Simulation summary

Task: estimate the DFT-LDA result for an atomically thin sheet of romarchite (tin monoxide) (1L).
Answer: ionization potential 5.75 eV
In the lab, SnO (P4/nmm) shows an ionisation energy of 4.65 eV (film, p-type, measured in air, photoelectron spectroscopy in air).

Task: estimate the PET-MAD-S 1.6 (machine-learned potential) result for germanium replacing arsenic (site 4 of 5) in monoclinic In₆As₅Sb (space group Pm, no. 6) (1 of 10 replaced).
Answer: substitution energy 1.27 eV

Q: What does SCAN give for the (001) surface of TiO2 (space group Pnma) (4.5 Å film)?
A: The computed band gap is 2.53 eV.
In experiments on bulk TiO2 (anatase, I41/amd), the band gap is 3.2 eV.

Task: estimate the PET-OMat-S (machine-learned potential) result for the zinc-blende indium phosphide(110) surface (12.6 Å slab).
Answer: surface energy 0.58 J/m²
In the lab, it shows a surface energy of 0.86 J/m² (single crystal, (110) face, indentation bend fracture).

Q: What does r²SCAN give for the hexagonal CaCuP(112̄0) surface (space group P6₃/mmc, no. 194) (6.1 Å slab) (remark: doubtful: it includes the strain energy of another functional's geometry)?
A: The surface energy is 1.26 J/m².

Task: estimate the PET-MAD-S 1.6 (machine-learned potential) result for In2Ga3As2N3 (space group C2).
Answer: volume 17.0 Å³ per atom

Q: What does AM05 give for a neutral lead-on-sulfur antisite defect (site 1 of 3) in monoclinic Pb₃Sn₂S₅ (space group C2/m, no. 12) (30-atom simulation cell, with respect to the elemental phases) (remark: doubtful: it includes the strain energy of another functional's geometry)?
A: The formation energy is 2.48 eV.

Task: estimate the GGA-PBE result for orthorhombic SiSeS (space group I2₁2₁2₁, no. 24).
Answer: mean distance from Se to its 2 nearest neighbours 2.302 Å

Q: What does HSE06@PBE give for an atomically thin sheet of monoclinic ordered In₀.₅Ga₀.₅Se (space group C2/m, no. 12) (2 ML)?
A: The computed band gap is 1.72 eV.

Q: What does PBE+D4+U give for gallium replacing zinc (next to 3 S and 1 Te) in rhombohedral ordered ZnS₀.₅Te₀.₅ (space group R3m, no. 160) (7.14% Ga substitution)?
A: The computed widest gap near the Fermi level is 0.858 eV and the computed gap between filled and empty levels is 0.000 eV.
In experiments on undoped ZnS0.5Te0.5 (alloy), the band gap is 2.36 eV.

Task: estimate the GGA-PBEsol result for the orthorhombic TiVSi₄(010) surface (space group Amm2, no. 38) (6.9 Å slab).
Answer: work function 4.56 eV

Task: estimate the DFT-LDA result for the rhombohedral ordered Ga₀.₇₅Al₀.₂₅P₀.₂₅As₀.₇₅(112̄0) surface (space group R3m, no. 160) (4.0 Å slab).
Answer: electron affinity 3.84 eV

Task: estimate the GGA-PBEsol result for lead replacing aluminum in triclinic ordered Ga₀.₇₅Al₀.₂₅P₀.₅As₀.₅ (space group P1, no. 1) (1 of 4 replaced) (remark: doubtful: it includes the strain energy of another functional's geometry).
Answer: substitution energy 2.39 eV

Q: What does HSE06@PBE give for a sheet of BiSbTe3 (space group R3m) (1 layer)?
A: The computed band gap is 1.23 eV.

Q: What does optB86b-vdW give for Sc2PCl3 (space group P4/mmm)?
A: The density of states within about 0.4 eV of the Fermi level is 0.280 states/eV per atom.

Q: What does GGA-PBE give for phosphorus replacing nitrogen in tetragonal TaMoN (space group P4/nmm, no. 129) (1 of 8 replaced)?
A: The substitution energy is 3.20 eV.

Task: estimate the GGA-PBEsol result for orthorhombic ordered PdGe₀.₅Si₀.₅ (space group Pmn2₁, no. 31).
Answer: lattice constant a 3.487 Å, lattice constant b 5.667 Å, lattice constant c 6.152 Å, density 8.566 g/cm³, mean distance to the nearest neighbour 2.461 Å and shortest distance between two atoms 2.423 Å

Task: estimate the r2SCAN+SOC result for a (0001) slab of hexagonal germanium (Ge) (space group P6₃/mmc, no. 194) (5.0 Å slab).
Answer: computed band gap 0.00 eV

Q: What does GGA-PBE give for the tetragonal RuCoGaAl(110) surface (space group P4mm, no. 99) (6.3 Å slab)?
A: The surface energy is 1.88 J/m².

Q: What does GGA-PBEsol give for the monoclinic PtPdSi₂(010) surface (space group P2₁/m, no. 11) (5.3 Å slab)?
A: The mean distance to the nearest neighbour is 2.382 Å, the distance between the film's outermost nuclei is 3.406 Å and the shortest distance between two atoms is 2.357 Å.

Task: estimate the HSE result for tetragonal LaYP₂O₈ (space group I4̄m2, no. 119).
Answer: computed widest gap near the Fermi level 7.445 eV and computed gap between filled and empty levels 7.445 eV

Task: estimate the r²SCAN result for tetragonal ordered Sn₀.₂₅Si₀.₂₅Ge₀.₅ (space group I4̄2d, no. 122).
Answer: volume 24.6 Å³ per atom

Task: estimate the LAK result for a neutral germanium vacancy in orthorhombic ordered TiSi₀.₇₅Ge₀.₂₅ (space group Fmmm, no. 69) (32-atom simulation cell, with respect to the elemental phases) (remark: doubtful: it includes the strain energy of another functional's geometry).
Answer: formation energy 1.65 eV

Task: estimate the GGA-PBEsol result for the (111) surface of L12 PdAu3 (space group Pm-3m) (7.0 Å film).
Answer: mean distance to the nearest neighbour 2.827 Å, distance between the film's outermost nuclei 4.673 Å and shortest distance between two atoms 2.811 Å

Task: estimate the GGA-PBE result for monoclinic PdCdHgAl (space group Pm, no. 6).
Answer: computed band gap 0.00 eV

Q: What does r²SCAN give for iodine replacing sulfur (next to 1 Pt and 2 Zr) in a sheet of ZrPtS₂Se₂ (12.5% I substitution)?
A: The computed widest gap near the Fermi level is 0.382 eV and the computed gap between filled and empty levels is 0.377 eV.

Task: estimate the GGA-PBE result for tetragonal ordered AlAs₀.₅P₀.₅ (space group P4̄m2, no. 115).
Answer: computed band gap 1.28 eV

Q: What does PBE0@PBE give for a (110) slab of cubic zinc oxide (ZnO) (space group F4̄3m, no. 216) (4.9 Å slab)?
A: The computed smallest direct gap is 3.901 eV.
As measured, bulk ZnO (zinc blende, F-43m) has a band gap of 3.27 eV.

Q: What does r2SCAN+D3(BJ) give for GeSiO4 (space group P21) (remark: doubtful: it includes the strain energy of another functional's geometry)?
A: The formation energy is -2.41 eV per atom.

Task: estimate the DFT-LDA result for the rhombohedral ordered In₀.₂₅Ga₀.₇₅Sb(112̄0) surface (space group R3m, no. 160) (4.5 Å slab).
Answer: ionization potential 4.95 eV

Task: estimate the GGA-PBEsol result for D03 TaW₃.
Answer: volume 16.1 Å³ per atom

Task: estimate the PET-MAD-S 1.6 (machine-learned potential) result for the CaF2-type PtGa₂(110) surface (6.3 Å slab).
Answer: surface energy 1.11 J/m²